Computed values

monoclinic SnSeS4 [P2/m] (under 2 GPa pressure) was studied in rVV10, where its volume equals 21.6 A^3/atom.
Within r2SCAN, rhombohedral SrPtCuZn [R3m] (remark: doubtful) is found to have an unscreened plasma frequency along c of 2.737 eV.
Within PBEsol, Ra3BaO4 [Cmmm] is found to have a B_0 of 71 GPa.
hexagonal CrGe2 [P6222] was studied in r2SCAN, where its volume equals 13.6 A^3/atom.
CsBaBr3 [I4/mcm] was studied in SevenNet-0+D3(BJ) (machine-learned potential) (remark: without LO-TO splitting), where its highest phonon wavenumber at q = 0 (without LO–TO splitting) equals 137 cm⁻¹.
orthorhombic Ba2AlTaO6 [Pmmm] (using the Pb2AlTaO6 cell parameters) was studied in LDA, where its computed minimum direct band gap equals 1.062 eV.
Within r2SCAN+rVV10+SOC, trigonal Y3BiSe4F4 [P3m1] is found to have a volume of 19.2 A^3/atom.
orthorhombic TiNbGaAl [Pmmm] (-1% equibiaxial strain in (100)) was studied in HSE06 (remark: without LO-TO splitting), where its highest phonon wavenumber at q = 0 (without LO–TO splitting) equals 336 cm⁻¹.
monoclinic Au3NbSe2STe [Cm] was studied in MS1, where its volume equals 27.2 A^3/atom.
Within MACE-MPA-0 (machine-learned potential), tetragonal BaAuZn2Ga [I4mm] is found to have a G_H of 17.31 GPa, a modulus of elasticity (Hill average) of 46.04 GPa, an elastic stiffness c11 of 75.29 GPa, an elastic stiffness c12 of 20.87 GPa, an elastic stiffness c13 of 39.32 GPa and an elastic stiffness c33 of 56.05 GPa.
Within MACE-MPA-0 (machine-learned potential), monoclinic LaScTa2O8 [C2] (using the LaLuTa2O8 cell parameters) is found to have a min. optical phonon freq. at Γ (imag. as negative) of 64.11 cm⁻¹.
Within PBEsol, rhombohedral LuAgSSe [R-3m] (remark: without LO-TO splitting) is found to have a highest phonon wavenumber at q = 0 (without LO–TO splitting) of 294 cm⁻¹.
monoclinic CdCN2 [C2/m] was studied in PET-OMAD-S (machine-learned potential), where its B_0 equals 92 GPa.
Within HSE06, wurtzite BN (ε = +2.4% along [1-100], all other strain components zero) is found to have a computed minimum direct band gap of 9.400 eV. Experiment gives BN (hexagonal (layered), P63/mmc) a smallest direct gap of 6.42 eV (film, 300 K, photocurrent excitation spectroscopy).
Within r2SCAN, Co6In2CN [Fm-3m] is found to have a magnetic moment per atom of 0.69 μB per atom.
trigonal In6P3NSb2 [P3m1] was studied in PBEsol, where its θ_D from elastic constants equals 230.8 K.
Within PET-OMat-S (machine-learned potential), SrCuAs [P63/mmc] is found to have a volume of 22.8 A^3/atom.
Within HISS, hexagonal CaGe2Si2 [P63/mmc] is found to have a computed band-gap energy of 0.00 eV.
Ag3Sc2InSe6 [C2/m] was studied in PBEsol, where its harmonic mean of the directional hole effective masses equals 0.390 m_0, its highest zone-center phonon frequency of the computed cell equals 281.1 cm⁻¹ and its energy relative to the composition-weighted average of AgScSe2 and AgInSe2 in their R-3m forms equals 19.59 meV/atom.
monoclinic Fe4CoNi [P2/m] was studied in r2SCAN (remark: doubtful: the cell and its end members may not have kept one structure), where its energy relative to the composition-weighted average of Fe2Co and Fe2Ni in their I4/mmm forms equals -0.792 meV/atom.
Within TM, trigonal In2AlP2As [P3m1] (-1.5% equibiaxial strain in (0001)) is found to have a strain energy per atom of 5.023 meV/atom and an average in-plane normal stress (+ tensile, − compressive) of -2.230 GPa.
rhombohedral HfSTe [R-3m] was studied in rVV10, where its min. optical phonon freq. at Γ (imag. as negative) equals 17.71 cm⁻¹.
orthorhombic MnNi5 [Cmmm] (shear strain of +2.25% between the [100] and [010] directions) was studied in MACE-MPA-0 (machine-learned potential), where its min. optical phonon freq. at Γ (imag. as negative) equals 159.1 cm⁻¹.
Cu3N [Pm-3m] was studied in r2SCAN, where its volume equals 13.6 A^3/atom. When Cu3N (Pm-3m) is measured, the volume is 13.87 Å³/atom (diffraction).
orthorhombic YRuIr [Imma] (+1.5% equibiaxial strain in (001)) was studied in OFR2, where its density of electronic states g(E) within roughly 0.2 eV on either side of the Fermi level equals 0.970 states/eV per atom.
Within r2SCAN, Ti6CuTe2 [P-62m] (remark: doubtful) is found to have a phonon contribution to the basal-plane electrical resistivity at 300 K of 330.2 μΩ cm, a ρ_c (phonon-limited, 300 K) of 21.14 μΩ cm, an electron-phonon interaction constant lambda of 0.221 and an electronic mean free path at T = 300 K of 4.896 nm.
Within SevenNet-0 (machine-learned potential), rhombohedral Zr2Mo3Al [R-3m] (remark: without LO-TO splitting) is found to have a highest phonon wavenumber at q = 0 (without LO–TO splitting) of 335 cm⁻¹.
tetragonal AgPbTeF [P4/nmm] was studied in r2SCAN, where its volume equals 22.7 A^3/atom.
Within r2SCAN, rhombohedral RbReCl6 [R-3] (-0.5% equibiaxial strain in (10-10)) is found to have a volume of 26.9 A^3/atom.
cubic Sc3AlO [Pm-3m] was studied in r2SCAN, where its B_0 equals 109 GPa.
Within EAM (force field), tetragonal MoPt2Ag [P4/mmm] is found to have a B_0 of 156 GPa.
orthorhombic Ba2Co2RhAuB4 [C222] was studied in vdW-DF3-opt2, where its volume equals 16.3 A^3/atom.